Simulation summary

formula; space group; system; functional; remark; result; experiment
Heusler MnCo2Ge; -; external pressure of 7.5 GPa; optB88-vdW+SOC; -; "DOS near E_F (about ±0.2 eV) 0.301 states/eV per atom; largest atomic spin magnetic moment 2.964 μ_B; largest orbital moment magnitude on any atom 0.028 μ_B"; MnCo2Ge (Fm-3m) at ambient pressure: ordered moment 3.61 μB (for Mn, spin moment, neutron scattering)
BaSr2Lu4O9; R3; -; DFT-PBEsol; -; formation energy from the elements -3.29 eV/atom; -
MgCdO2; Pmmn; -; DFT-PBEsol; doubtful; direction-averaged hole mass m_h (harmonic mean) 1.293 mₑ; -
hexagonal Ga1 Ni1 O3; P63/mmc; -; DFT (r2SCAN); -; min. optical phonon freq. at Γ (imag. as negative) 79.87 cm-1; -
tetragonal As2 Cu1 Ga3 Se2; P-4m2; external pressure of 3 GPa; DFT (r2SCAN); -; min. optical phonon freq. at Γ (imag. as negative) 55.22 cm-1; -
trigonal As1 Ga4 N3; P3m1; uniaxial strain ∥ [1-100]: -1.5%; DFT (r2SCAN); without LO-TO splitting; maximum zone-center phonon frequency (no LO-TO splitting) 651 cm-1; -
trigonal Be1 H1 Sb1 Sr1; P3m1; uniaxial strain ∥ [0001]: +1.5%; hybrid DFT (HSE06); -; ⟨ε_⊥⟩ -0.214 %; -
triclinic Al3 In2 P4 Sb1; P1; -; HISS; -; average volume per atom 23.7 Å³/atom; -
HfZrIr2As2; P-4m2; -; AM05; -; ΔE_mix vs. F-43m ZrIrAs and F-43m HfIrAs -0.382 meV/atom; -
Ir2InGa; P4/mmm; -; hybrid DFT (HSE06); doubtful; avg. Fermi velocity v_F 9.282 10⁵ m/s; -
rhombohedral Al2 Ga2 N5 Y1; R3m; -; DFT-PBEsol; -; formation energy from the elements -0.98 eV/atom; -
tetragonal Rh1 Sn1 Sr1; P4/nmm; uniaxial strain ∥ [110]: +3%; rev-vdW-DF2; -; min. optical phonon freq. at Γ (imag. as negative) 64.55 cm-1; -
trigonal P2 Sr1 Zn2; P-3m1; -; PBEsol+D3(BJ); doubtful: it includes the strain energy of another functional's geometry; formation energy from the elements -0.70 eV/atom; -
rhombohedral Al1 As3 Ga4 N2; R3m; -; DFT (r2SCAN); -; calculated E_g 0.00 eV; -
zircon-type hafnium orthosilicate; -; +1.5% shear deformation between [110] and [001]; DFT (LDA); -; calculated E_g 5.15 eV; unstrained HfSiO4 (amorphous): band gap 6.0 eV
rhombohedral Al1 As2 Ga3 Sb2; R3m; uniaxial strain ∥ [1-100]: -1%; MACE-MPA-0 (machine-learned potential); without LO-TO splitting; maximum zone-center phonon frequency (no LO-TO splitting) 336 cm-1; -
tetragonal Ga2 In1 Zr1; I-4m2; -; DFT-PBEsol; -; "DOS near E_F (about ±0.2 eV) 0.281 states/eV per atom; avg. Fermi velocity v_F 7.442 10⁵ m/s; modulus of rigidity (Hill average) 68.55 GPa; Hill-averaged Young's modulus 168.1 GPa; c11 173.3 GPa; c12 98.77 GPa"; -
CuInSiSe4; I-4; -; MS0; doubtful; direction-averaged hole mass m_h (harmonic mean) 0.450 mₑ; -
tetragonal Mg2 S4 Se1 Zn3; I-4m2; -; DFT (r2SCAN); -; average volume per atom 21.4 Å³/atom; -
SnSi5C6; P31m; -; DFT-PBEsol; -; conduction-band effective mass 0.39 mₑ; -
rhombohedral Ag1 Ni1 Sr1 Zn1; R3m; in the unit cell of SrIrNiZn; DFT (r2SCAN); -; "basal-plane ρλ 13.71 10⁻¹⁶ Ω m²; ρλ figure of merit for c-axis transport 51.76 10⁻¹⁶ Ω m²"; -
Ca2AuCu3; Cm; -; hybrid DFT (HSE06); -; calculated E_g 0.00 eV; -
rock salt strontia; -; +1.6% biaxial strain parallel to (001), zero out-of-plane strain; r2SCAN+D3(BJ)-ATM; -; calculated minimum direct band gap 3.882 eV; SrO (Fm-3m): smallest direct gap 5.79 eV (at X, at an unstated temperature, by optical measurements, on a single crystal)
tetragonal Ag2 Mg1 Sc3; P4/mmm; -; DFT-PBEsol; -; "c33 68.15 GPa; c44 52.05 GPa; Poisson's ratio ν_H in the Hill approximation 0.312; longitudinal sound velocity v_l (polycrystalline) 4.595 km/s; shear sound speed (polycrystalline) 2.399 km/s; θ_D from elastic constants 292.3 K"; -